{"formula": "CsCl-type RuTa", "xc": "r²SCAN", "cell volume per atom [A^3/atom]": 15.8, "expt.": "volume 16.19 Å³/atom (diffraction)"}
{"formula": "51R-carborundum", "sg": "R3m, no. 160", "case": "-0.75% strain applied along the [0001] axis", "xc": "r²SCAN", "cell volume per atom [A^3/atom]": 10.3, "expt.": "unstrained SiC (51-layer polytype, R3m): volume 10.34 Å³/atom (diffraction)"}
{"formula": "4H hexagonal metallic silver", "case": "[1-100] axis strained by +1.5%, remaining dimensions unchanged", "xc": "GGA-PBEsol", "mean NN distance [Å]": 2.867, "shortest Ag nearest-neighbour distance [Å]": 2.867, "longest Ag bond length in the first coordination shell [Å]": 2.904}
{"formula": "FeTaS4", "sg": "P-6m2, no. 187", "case": "at a pressure of 0.5 GPa", "xc": "rev-vdW-DF2", "cell volume per atom [A^3/atom]": 17.5}
{"formula": "1T-platinum(IV) selenide", "sg": "P-3m1, no. 164", "case": "(0001) in-plane biaxial strain of -1.5%", "xc": "rev-vdW-DF2", "cell volume per atom [A^3/atom]": 21.1, "expt.": "unstrained PtSe2 (P-3m1): volume 20.18 Å³/atom (diffraction)"}
{"formula": "ordered Hf0.4Ti0.6N", "sg": "I4/mmm, no. 139", "case": "+1.5% strain applied along the [100] axis", "xc": "PET-MAD-S 1.6 (machine-learned potential)", "strain energy E_s [meV per atom]": 2.316, "σ (uniaxial, tension positive) [GPa]": 4.667}
{"formula": "BAlNSb", "sg": "R3m", "case": "at 4 GPa", "xc": "GGA-PBEsol", "unit cell dimension a [Å]": 2.786, "cell length c [Å]": 23.35, "crystal density [g cm⁻³]": 5.509, "mean NN distance [Å]": 1.955}
{"formula": "BiGaN2", "sg": "P4/mmm, no. 123", "xc": "PET-MAD-S 1.6 (machine-learned potential)", "cell volume per atom [A^3/atom]": 13.6}
{"formula": "Ge2Y2Te5", "sg": "P-3m1, no. 164", "case": "[1-100] axis strained by -1.5%, remaining dimensions unchanged", "xc": "GLLB-SC", "m_e* [m0]": 0.45}
{"formula": "monoclinic NiP2", "sg": "C2/c", "case": "+1.6% biaxial strain in the (100) plane", "xc": "GGA-PBEsol", "unit cell dimension a [Å]": 6.251, "unit-cell edge length b [Å]": 5.655, "cell length c [Å]": 5.667, "crystal density [g cm⁻³]": 4.619, "mean NN distance [Å]": 2.210, "shortest P nearest-neighbour distance [Å]": 2.210, "expt.": "NiP2 (C2/c): a = 6.374, b = 5.616, c = 5.629 Å (single crystal, 100 K, single-crystal X-ray diffraction, on the paper's own axes); unstrained NiP2 (C2/c): density 4.576 g/cm³ (x-ray)"}
{"formula": "SrO", "sg": "P63/mmc", "case": "started as P63/mmc", "xc": "RPBE", "cell volume per atom [A^3/atom]": 18.1, "expt.": "SrO (Fm-3m): volume 14.99 Å³/atom (diffraction)"}
{"formula": "macedonite (lead(II) titanate)", "case": "(001) in-plane biaxial strain of -2.4%", "xc": "GW (G0W0@PBE)", "calculated E_gap [eV]": 3.38}